Computed values

According to HSE, HfPdSi [P-6m2] has an electronic density of states near the Fermi level (within about 0.4 eV) of 0.325 states/eV per atom and a maximum phonon frequency at Γ (simulation cell) of 350.2 cm⁻¹.
At the PET-OMAD-S (machine-learned potential) level, TeN2 [Fd-3m] shows a softest optical mode frequency at q = 0 (negative if unstable) of -266.3 cm⁻¹.
According to r²SCAN, CaIrSi3 [I4mm] (remark: without LO-TO splitting) has a highest-frequency Γ mode without LO–TO splitting of 380 cm⁻¹.
According to r²SCAN+D3(BJ)-ATM, CaAg4P2 [Cmmm] has an electronic density of states near the Fermi level (within about 0.2 eV) of 0.238 states/eV per atom.
At the r²SCAN level, CdSnO2 [I-42d] (using the CdZnO2 cell parameters) shows an electronic density of states near the Fermi level (within about 0.2 eV) of 0.238 states/eV per atom.
According to GGA-PBEsol, MgSc2SnN4 [I-42m] has a calculated direct band gap of 2.496 eV.
At the MACE-MPA-0 (machine-learned potential) level, M-yttrium orthotantalate [C2/c] (at a pressure of 3 GPa) (remark: without LO-TO splitting) shows a highest-frequency Γ mode without LO–TO splitting of 790 cm⁻¹. As measured, YTaO4 (C2/c) at ambient pressure has a highest zone-centre phonon of 825 cm⁻¹ (powder, Raman at room temperature).
According to r²SCAN, anatase hafnium(IV) oxide (+1% uniaxial strain parallel to [001]) has a calculated direct band gap of 5.349 eV. As measured, unstrained HfO2 (phase not stated) has a smallest direct gap of 5.9 eV.